Simulation summary

When Cu$_{2}$MgSr in R3m is calculated with HSE06, the DOS near E$_{F}$ (about ±0.2 eV) is 0.400 states/eV per atom and the mean carrier speed at the Fermi energy is 7.183 10⁵ m/s.
We ran B1WC on CdHg$_{3}$Se$_{8}$Zn$_{4}$ in P3m1 and found that its theoretical smallest valence-to-conduction band gap at the same k-point is 0.659 eV.
When AlGaN$_{2}$ in Pmn2$_{1}$ is calculated with PBEsol (remark: without LO-TO splitting), the highest optical phonon frequency at Γ is 712 1/cm.
When HfHg$_{2}$Zr in P4mm is calculated with HSE06, the theoretical VBM–CBM gap is 0.00 eV.
We ran r2SCAN on GeSSeSn in Cm (remark: doubtful: it relaxed to a cell whose proportions differ from the given one's by over 8%) and found that its bulk elastic modulus is 21 GPa.
We ran PET-OMat-S (machine-learned potential) on YAg2Zn2 in I4/mmm (remark: without LO-TO splitting) and found that its highest optical phonon frequency at Γ is 226 1/cm.
When In$_{2}$TiZn in P4/mmm is calculated with PBEsol, the single-crystal elastic constant C13 is 59.75 GPa, the single-crystal elastic constant C33 is 166.9 GPa, the single-crystal elastic constant C44 is 56.76 GPa, the free-carrier plasma energy averaged over all directions is 4.579 eV, the ħω_p,ab is 4.536 eV and the ω$_{p}$ ∥ c is 4.665 eV.
When chlorogermane in Cmc2$_{1}$ (at 1.5 GPa) is calculated with TASK, the theoretical VBM–CBM gap is 6.50 eV.
When CuGa2AsS2 in No. 119 (-2% axial strain in the [100] direction) is calculated with HSE06 (remark: doubtful: two programs disagree under PBEsol), the largest S–ligand distance in the first coordination shell is 2.338 angstrom.
When PbSn3S4 in Cmmm is calculated with vdW-DF3-opt2, the E$_{form}$ is -0.60 eV per atom.
We ran r2SCAN on Al$_{2}$As$_{2}$In$_{3}$P$_{3}$ in Imm2 (remark: without LO-TO splitting) and found that its highest optical phonon frequency at Γ is 416 1/cm.
When D0c AlPt$_{3}$ is calculated with RPA@r²SCAN, the E$_{form}$ is -0.73 eV per atom. Experiment gives AlPt3 (P4/mbm) a formation enthalpy of -280 kJ/mol (quoted from the de Boer 1988 and Pretorius 1991 compilations).